With DFT (r2SCAN), we obtain for trigonal Ga₂AlAs₃ [#156] (+1.2% biaxial strain in the (0001) plane) (remark: without LO-TO splitting) a top zone-centre optical mode of 378 1/cm. Calculations on tetragonal PdPt₃ [#139] with EAM (force field) (remark: without LO-TO splitting) yield a top zone-centre optical mode of 184 1/cm. With DFT (r2SCAN), we obtain for rhombohedral Ca₂Pd₃Ge [#166] a D_calc of 6.993 g/cc, an average nearest-neighbour interatomic distance of 2.744 Å, a lattice parameter a of 5.615 Å, a lattice constant c of 12.32 Å and a ⟨dNN⟩ (Ge site, 6-fold coordination) of 2.616 Å. Experimentally, it has a = 5.619, c = 12.167 Å (single crystal, single-crystal X-ray diffraction). With DFT-PBEsol, we obtain for orthorhombic YMn₂Si₂ [#69] (remark: doubtful: it relaxed to a cell whose proportions differ from the given one's by over 8%) a net spin moment of 0.67 μB per atom. With hybrid DFT (HSE06), we obtain for trigonal RbZnAlBr₆ [#149] a formation enthalpy of -1.35 eV/atom. Calculations on rhombohedral Hf₂VMo₂ [#166] (+2.4% uniaxial strain along [11-20]) with DFT-PBEsol yield a V/N of 17.0 Å³/atom. With DFT (r2SCAN), we obtain for trigonal In₅AlSb₄As₂ [#156] a D_calc of 5.359 g/cc, an average nearest-neighbour interatomic distance of 2.718 Å, a lattice parameter a of 4.471 Å, a lattice constant c of 22.16 Å and a ⟨dNN⟩ (Sb site, 4-fold coordination) of 2.790 Å. Calculations on monoclinic GaB₃Sb₂As₂ [#8] (-1% uniaxial strain along [010]) with DFT (r2SCAN) (remark: doubtful: differences from other cells or methods may come from unequal k-meshes, smearings or other settings) yield a lowest zone-center optical phonon frequency (negative if imaginary) of 40.99 1/cm. With hybrid DFT (HSE06), we obtain for monoclinic CuZnGaSe₃ [#8] a calculated band-gap energy of 1.17 eV. With HISS, we obtain for orthorhombic MgZr₃N [#47] (-1.2% biaxial strain in the (100) plane) a calculated band-gap energy of 0.00 eV. With GW (G0W0 from r2SCAN), we obtain for tetragonal Cu₂InAlS₄ [#121] (on the lattice of Cu2GaAlS4) a calculated band-gap energy of 1.60 eV. With DFT (LDA), we obtain for geikielite (magnesium titanate) [#148] a formation enthalpy of -3.31 eV/atom. As measured, it has a formation enthalpy of -1573 kJ/mol (geikielite, rhombohedral, 298 K).